Computed values

tetragonal Ba2NbO6Sc (space group P4/mmm, no. 123) was studied in HSEsol, where its theoretical band gap equals 1.76 eV.
Within PBEsol+U, NiBi2SnO6 (space group R3) is found to have a theoretical band gap of 2.36 eV.
Within GW (G₀W₀@PBE), orthorhombic AsGaInP (space group Pmm2, no. 25) (-0.5% isotropic strain within the (100) plane) is found to have a theoretical band gap of 0.58 eV.
Within HSE03, a two-dimensional (2D) nanosheet of MoS4Se2W2 is found to have a theoretical band gap of 2.19 eV.
Within DFT (PBEsol), monoclinic GeMg2O2Se2 (space group Cm, no. 8) (under uniaxial strain of -3% in the [010] direction) is found to have a theoretical band gap of 0.52 eV.
cubic LaAlO3 (space group Pm-3m) was studied in DFT (PBEsol), where its theoretical band gap equals 3.43 eV. In experiments on LaAlO3 (perovskite), the band gap is 5.6 eV (d-state bandgap).
cubic InLi2Lu (space group Fm-3m, no. 225) was studied in DFT-LDA, where its theoretical band gap equals 0.00 eV.
trigonal S4SbV (space group P3m1, no. 156) (-2% isotropic strain within the (0001) plane) was studied in vdW-DF-cx, where its theoretical band gap equals 0.00 eV.
HfSn3O6 (space group P4/mmm) (at 4 GPa) was studied in DFT (PBE), where its theoretical band gap equals 1.82 eV.
Within PW91, hexagonal B2NP (space group P-6m2, no. 187) is found to have a theoretical band gap of 0.00 eV.
Within LAK, hexagonal AgNi (space group P63/mmc, no. 194) is found to have a theoretical band gap of 0.00 eV.
trigonal HgMgSe2 (space group P3m1, no. 156) (under uniaxial strain of -2.25% in the [1-100] direction) was studied in HSE06@PBE, where its theoretical band gap equals 1.07 eV.
A two-dimensional (2D) nanosheet of zirconium disulfide (ZrS2) was studied in HSE06@PBE, where its theoretical band gap equals 2.21 eV.
Within HSE06@PBE, cubic Ba4HfO12Zr3 (space group Im-3m, no. 229) is found to have a theoretical band gap of 5.16 eV.
In2GaP3 (space group Imm2) was studied in DFT (PBEsol), where its theoretical band gap equals 0.81 eV.
tetragonal hafnium oxide (+1.5% isotropic strain within the (001) plane) was studied in SCAN, where its theoretical band gap equals 4.88 eV. In the lab, HfO2 (phase not stated) shows a band gap of 5.6 eV (approximate, gate dielectric).
Within GW (G₀W₀@PBE), cubic cadmium sulfide (space group F-43m, no. 216) ([001] axis strained by +2%, remaining dimensions unchanged) is found to have a theoretical band gap of 1.85 eV. As measured, unstrained CdS (sphalerite, F-43m) has a band gap of 2.42 eV (298 K).
Ta3GeSi5 (space group Cm) (on the lattice of W3GeSi5) was studied in TPSS, where its theoretical band gap equals 0.00 eV.
Within r2SCANh, triclinic vanadyl arsenate (VAsO5) (space group P-1, no. 2) (+1% isotropic strain within the (001) plane) is found to have a theoretical band gap of 2.44 eV.
Within DFT (PBEsol), a two-dimensional (2D) nanosheet of molybdenum ditelluride (MoTe2) is found to have a theoretical band gap of 1.18 eV.
trigonal AgAl12CuPt2 (space group P3m1, no. 156) (P = 20 GPa) was studied in rev-vdW-DF2, where its theoretical band gap equals 0.00 eV.
orthorhombic F2SiSnTe2 (space group Pmn21, no. 31) was studied in HSE06@PBE, where its theoretical band gap equals 0.98 eV.
trigonal CdO6Zn5 (space group P3m1, no. 156) (at the lattice parameters of MgZn5O6) was studied in AM05, where its theoretical band gap equals 0.25 eV.
wurtzite copper(I) iodide was studied in GW (G₀W₀@LDA), where its theoretical band gap equals 1.95 eV. Experiment gives CuI (F-43m) a band gap of 2.95 eV.
orthorhombic O7ScTaY2 (space group Cmmm, no. 65) was studied in DFT (PBEsol), where its theoretical band gap equals 3.07 eV.
Within r2SCAN meta-GGA, monoclinic Ge2Si4W3 (space group Cm, no. 8) (+0.75% isotropic strain within the (100) plane) is found to have a theoretical band gap of 0.00 eV.
Within LDA (VWN), 1T-hafnium diselenide (space group P-3m1, no. 164) is found to have a theoretical band gap of 0.15 eV. When HfSe2 (P-3m1) is measured, the band gap is 1.13 eV (n-type).
tetragonal AlAs3Ga2 (space group I-4m2, no. 119) was studied in HSE06@PBE, where its theoretical band gap equals 1.64 eV.
Within PW91, rhombohedral GeSi4 (space group R3m, no. 160) (under uniaxial strain of -2% in the [0001] direction) is found to have a theoretical band gap of 0.43 eV. In experiments on Si0.8Ge0.2 (alloy, amorphous), the optical gap is 1.62 eV (film, hydrogenated (a-Si1-xGex:H), glow discharge).
monoclinic Li2NbO6Ta (space group C2/m, no. 12) was studied in r2SCAN+rVV10, where its theoretical band gap equals 4.11 eV.
Within HSE06 hybrid DFT, a sheet of Sn2S3Se is found to have a theoretical band gap of 1.90 eV.
Within PBE0, trigonal Pb2SeTe (space group P3m1, no. 156) is found to have a theoretical band gap of 2.15 eV. Experiment gives PbSe0.5Te0.5 (alloy, Fm-3m) a band gap of 0.3 eV (300 K, optical gap).